First-principles data

1. C5H5NO3S in P21/c: HSE06+D3 volume 9.7 Å³ per atom; vs lab value: volume = 10.26 Å³/atom (298 K, diffraction)
2. HgAlNO in Pmma, No. 51: TASK hole mass (harmonic mean over directions) 1.183 m_e